Computed values

GGA-PBEsol predicts that In5Zn in Cmmm has a volume of 23.8 Å³/atom.

GGA-PBEsol predicts that tetragonal O3SrZr in I4/mcm has a volume of 13.7 Å³/atom. Experiment gives O3SrZr (Pnma) a volume of 13.79 Å³/atom (diffraction).

HSEsol gives Al3Hf2Ru in P6_3/mmc a volume of 16.4 Å³/atom.

r²SCAN gives In2N3Zr5 in R-3m a volume of 16.4 Å³/atom.

r²SCAN gives CoMn3Sn2V2 in R3m a volume of 13.2 Å³/atom.

GGA-PBEsol gives C2La in C2/c a volume of 16.6 Å³/atom. Experiment gives C2La (I4/mmm) a volume of 16.95 Å³/atom (diffraction).

GGA-PBEsol gives Bi2FeO6Sr in R3 (uniaxially strained by +3% along [0001]) a volume of 14.7 Å³/atom.

MACE-MPA-0 (machine-learned potential) gives Sn2Y in Cmcm a volume of 26.5 Å³/atom.

r²SCAN predicts that Au2CdGa in P6_3/mmc has a volume of 18.8 Å³/atom.

DFT-LDA gives C4H6Cl10Si4 in P-1 (at 2 GPa) a volume of 14.9 Å³/atom. Measurements on C4H6Cl10Si4 (P-1) at ambient pressure find a volume of 18.94 Å³/atom (293 K, diffraction).

GGA-PBEsol gives Hf4GaSe8 in F-43m a volume of 23.3 Å³/atom.

GGA-PBEsol gives Al4B2InN7 in R3m a volume of 9.8 Å³/atom.

MACE-MPA-0 (machine-learned potential) gives Fe2Ga3 in P-3m1 a volume of 14.6 Å³/atom.

SevenNet-0 (machine-learned potential) predicts that NbRu3Si2V in R3m ((0001)-plane biaxial strain: +2%) has a volume of 15.2 Å³/atom.

SevenNet-l3i5 (machine-learned potential) gives Ce2Co2GeH2Sn in P4mm a volume of 15.9 Å³/atom.

PET-MAD-S 1.6 (machine-learned potential) gives Al2Ni in C2/m ((100)-plane biaxial strain: -0.75%) a volume of 13.2 Å³/atom.

PET-MAD-S 1.6 (machine-learned potential) gives CrNiW in Imma ((010)-plane biaxial strain: +2%) a volume of 12.6 Å³/atom.

rev-vdW-DF2 gives 4H-S2Sn in P6_3mc a volume of 23.1 Å³/atom.

MACE-MPA-0 (machine-learned potential) gives G-phase Al12Mn ((001)-plane biaxial strain: -1.5%) a volume of 15.5 Å³/atom.

PET-MAD-S 1.6 (machine-learned potential) predicts that BaSrPb2Zn2N4 in Amm2 has a volume of 19.5 Å³/atom.

HSE predicts that Rb2TeSeS4 in P1 has a volume of 32.6 Å³/atom.

PET-OMat-S (machine-learned potential) gives Hf2OSn in Fdd2 a volume of 18.2 Å³/atom.

GGA-PBEsol gives Pd9AlSn2 in P4/mmm a volume of 15.2 Å³/atom.

GGA-PBEsol gives Mg2ScZr2 in I4/mmm a volume of 22.1 Å³/atom.